DFT results

PET-OMat-S+D3(BJ) (machine-learned potential) gives Cu2PbSe4Sn in I-4, no. 82 an average volume per atom of 26.4 Å^3/atom.
DFT (PBE) gives VN in P63mc (+0.5% biaxial strain in the (0001) plane) an average volume per atom of 10.8 Å^3/atom. When unstrained VN (Fm-3m) is measured, the volume is 8.82 Å³/atom (293 K, diffraction).